Simulation summary

With DFT (PBEsol), we obtain for ordered Sn0.25Si0.25Ge0.5 (space group P3m1) a volume of 24.7 Å³/atom.
Calculations on CdSb (space group Pbca) with revTPSS yield a volume of 28.7 Å³/atom. As measured, it has a volume of 28.46 Å³/atom (diffraction).